rock-salt lutetium monosulfide | r2SCAN (remark: without LO-TO splitting) | maximum zone-center phonon frequency (no LO-TO splitting): 281 cm⁻¹
MgZrNi2Bi2 in I-42d | r2SCAN (remark: without LO-TO splitting) | maximum zone-center phonon frequency (no LO-TO splitting): 233 cm⁻¹
Ca₃Mn₂O₆ in #139 | r2SCAN+U (remark: without LO-TO splitting) | maximum zone-center phonon frequency (no LO-TO splitting): 643 cm⁻¹
ordered Mg₀.₄Cd₀.₂Zn₀.₄S in #119 | r2SCAN (remark: without LO-TO splitting) | maximum zone-center phonon frequency (no LO-TO splitting): 416 cm⁻¹
La₂ZrSe₅ in #62 | r2SCAN+rVV10 (remark: without LO-TO splitting) | maximum zone-center phonon frequency (no LO-TO splitting): 235 cm⁻¹
ordered In₀.₂₅Al₀.₇₅Te in #186 | r2SCAN+rVV10 (remark: without LO-TO splitting) | maximum zone-center phonon frequency (no LO-TO splitting): 433 cm⁻¹
Li(NH₃)I in #36 | r2SCAN+rVV10 (remark: without LO-TO splitting) | maximum zone-center phonon frequency (no LO-TO splitting): 3527 cm⁻¹
Heusler Ni₂TaGa | r2SCAN (remark: without LO-TO splitting) | maximum zone-center phonon frequency (no LO-TO splitting): 199 cm⁻¹
SrZr(BO₃)₂ in #148 | r2SCAN (remark: without LO-TO splitting) | maximum zone-center phonon frequency (no LO-TO splitting): 1245 cm⁻¹
GaSiSe in #166 | r2SCAN+rVV10 (remark: without LO-TO splitting) | maximum zone-center phonon frequency (no LO-TO splitting): 515 cm⁻¹
KBPO₄F in #9 | r2SCAN (remark: without LO-TO splitting) | maximum zone-center phonon frequency (no LO-TO splitting): 1293 cm⁻¹
Bi₃AsS₃ in #11 | r2SCAN+rVV10 (remark: has imaginary modes; without LO-TO splitting) | maximum zone-center phonon frequency (no LO-TO splitting): 305 cm⁻¹
BaCu₂SiSeS₃ in #1 | r2SCAN (remark: without LO-TO splitting) | maximum zone-center phonon frequency (no LO-TO splitting): 510 cm⁻¹
ZrPO₄ in #8 | r2SCAN (remark: without LO-TO splitting) | maximum zone-center phonon frequency (no LO-TO splitting): 1138 cm⁻¹
Sr2BiRhO6 in C2/m | r2SCAN (remark: has imaginary modes; without LO-TO splitting) | maximum zone-center phonon frequency (no LO-TO splitting): 577 cm⁻¹
BaSi₂As₂ in #105 | r2SCAN+rVV10 (remark: without LO-TO splitting) | maximum zone-center phonon frequency (no LO-TO splitting): 458 cm⁻¹
CdS (cadmium(II) sulfide) in #59 | r2SCAN+rVV10 (remark: without LO-TO splitting) | maximum zone-center phonon frequency (no LO-TO splitting): 336 cm⁻¹; vs measured: CdS (F-43m): highest zone-centre phonon = 246 cm⁻¹ (film, 4.1 nm, 100 K, in situ resonant Raman)
CoFeS₂ in #39 | r2SCAN+rVV10 (remark: without LO-TO splitting) | maximum zone-center phonon frequency (no LO-TO splitting): 360 cm⁻¹
PtS₂ (platinum disulphide) in #227 | r2SCAN (remark: without LO-TO splitting) | maximum zone-center phonon frequency (no LO-TO splitting): 353 cm⁻¹; vs measured: PtS2 (P-3m1): highest zone-centre phonon = 343 cm⁻¹ (film, Raman)
Cu₂OCl₂ in #70 | r2SCAN (remark: without LO-TO splitting) | maximum zone-center phonon frequency (no LO-TO splitting): 560 cm⁻¹
YAl in #63 | r2SCAN (remark: without LO-TO splitting) | maximum zone-center phonon frequency (no LO-TO splitting): 339 cm⁻¹
Ni₃(AsO₄)₂ (nickel orthoarsenate) in #2 | r2SCAN+U (remark: without LO-TO splitting) | maximum zone-center phonon frequency (no LO-TO splitting): 841 cm⁻¹
3R-calcium digermanide in #166 | r2SCAN (remark: without LO-TO splitting) | maximum zone-center phonon frequency (no LO-TO splitting): 238 cm⁻¹
RbTlO₂ in #166 | r2SCAN (remark: without LO-TO splitting) | maximum zone-center phonon frequency (no LO-TO splitting): 425 cm⁻¹